Simulation summary

Calculations on a neutral Zr vacancy in monoclinic ZrO2 (P21/c) (24-atom cell) with DFT (PBE) yield a computed widest gap in the density of states around EF of 3.375 eV and a computed energy separation between the highest filled and lowest empty states of 0.000 eV. Experiment gives undoped ZrO2 (P21/c) a band gap of 5.5 eV.
With r²SCAN+rVV10, we obtain for a sheet of Hf3S5Te a conduction band minimum below the vacuum level of 4.94 eV.